First-principles data

CaCd2As2 (space group P-3m1); LDA (VWN); computed smallest direct gap 0.160 eV
wurtzite ZnO (space group P63mc), +3% biaxial strain in the (0001) plane; GW (G0W0 from PBE); computed band gap 2.03 eV [experimental value: unstrained ZnO (wurtzite, P63mc): band gap = 3.4 eV (300 K)]
HfZrO4 (space group P-4m2), +1% biaxial strain in the (110) plane, other dimensions held; DFT (PBE); mean distance to the nearest neighbour 2.078 Å; shortest distance from O to its first shell of neighbours 2.077 Å; longest distance from O to its first shell of neighbours 2.078 Å
PbSe, two-dimensional (2D) nanosheet; DFT (PBEsol); electron effective mass 0.11 m_e
HgCd₂F₆ (space group P3̄m1), -3% equibiaxial strain in (0001); DFT (PBEsol); hole mass (harmonic mean over directions) 2.639 m_e; energy relative to the unstrained cell 7.362 meV/atom; mean in-plane stress, positive in tension -2.661 GPa
cubic GeSe, +3% biaxial strain parallel to (001), zero out-of-plane strain; revPBE; computed band gap 0.40 eV [experimental value: unstrained GeSe (Pnma): band gap = 1.2 eV (optical)]
β-MnO₂ (space group P4₂/mnm), -1.5% equibiaxial strain in (100); DFT (PBEsol); magnetic moment 0.00 μB/atom
Al₇In (space group P4/mmm); DFT (PBEsol); volume 17.4 Å³/atom
Al₂GaAs₃ (space group Imm2); HSE06@PBE; computed smallest direct gap 1.942 eV
Al₂In₂PAs₃ (space group R3m); DFT-LDA; volume 24.3 Å³/atom
Fe₃Mn (space group C2/m); DFT (r2SCAN); magnetic moment 0.00 μB/atom
LaAgZnAs2 (space group P3m1), +1.8% shear strain between [1-100] and [0001]; DFT (PBEsol) (remark: without LO-TO splitting); highest zone-center phonon 198 cm-1